When BeCdSSe [Pmm2] is calculated with GLLB-SC, the hole effective mass mh* harmonically averaged over directions is 0.430 m₀.

We ran optPBE-vdW on Li3Nb2VCo3Al3 [Imm2] and found that its incompressibility is 139 GPa.

We ran r2SCAN on Ca4Cu4Sb3As [I4mm, No. 107] and found that its near-Fermi-level density of states (DOS, window half-width ≈ 0.4 eV) is 0.101 states/eV per atom, its frequency of the highest optical mode at Γ in the computed cell is 210.3 cm^-1 and its ΔH_mix relative to CaCuAs (P4/nmm) and CaCuSb (P4/nmm) is 4.262 meV/atom.

When Mg3Hg4S5Se2 [R3m] is calculated with MACE-MPA-0 (machine-learned potential), the elastic stiffness coefficient c44 is 14.13 GPa, the ν (Hill average) is 0.347, the longitudinal wave speed cL in a polycrystal is 3.621 km/s, the S-wave velocity of the polycrystalline material is 1.754 km/s and the elastic-constant Debye temperature TD is 196.5 K.

We ran PBEsol on AgNO3 [R-3c] and found that its mean atomic volume is 12.7 A^3/atom. When AgNO3 (Pbca) is measured, the volume is 12.97 Å³/atom (diffraction).

When BeAgAuSiS4 [I-4, No. 82] is calculated with r²SCAN+SOC, the mean atomic volume is 18.9 A^3/atom.

When Sn2HfSiO8 [Cmmm, No. 65] (using the Sn2GeSiO8 cell parameters) is calculated with rMS-RPBEl, the calculated direct band gap is 3.444 eV.

When TiV2C2 [Immm, No. 71] is calculated with vdW-DF3-opt2, the lowest optical-branch frequency at the BZ center (negative for an imaginary mode) is 216.2 cm^-1.

When Lu2ScSn3O6 [C2/m] is calculated with HISS, the mean atomic volume is 15.9 A^3/atom.

We ran HSE06 on Na2PdF3Br [Amm2, No. 38] and found that its electron effective mass m* is 0.84 m₀.

We ran r2SCAN on InAlPBi [P2221, No. 17] and found that its mean atomic volume is 28.5 A^3/atom.

When CaIrAl4Si2 [P4/mmm, No. 123] is calculated with r2SCAN, the phonon-limited basal-plane resistivity at 300 K is 24.90 uOhm cm, the phonon-limited resistivity along the c axis at 300 K is 44.52 uOhm cm, the electron-phonon mass enhancement parameter λ is 0.287 and the mean free path le of conduction electrons at 300 K is 11.83 nm.

When CdS [P63mc, No. 186] (external pressure of 10 GPa) is calculated with r²SCAN0, the mean atomic volume is 22.3 A^3/atom. Experiment gives CdS (F-43m) at ambient pressure a volume of 24.81 Å³/atom (diffraction).

When B1 PbSe (under +4.5% shear between [110] and [001]) is calculated with rVV10, the lowest optical-branch frequency at the BZ center (negative for an imaginary mode) is 29.33 cm^-1.

We ran r2SCAN on Mg3Zr2 [R-3m, No. 166] and found that its E_f is 0.03 eV/atom.

When Cd4SSe2Te [R3m, No. 160] is calculated with rSCAN, the calculated band-gap energy is 0.00 eV.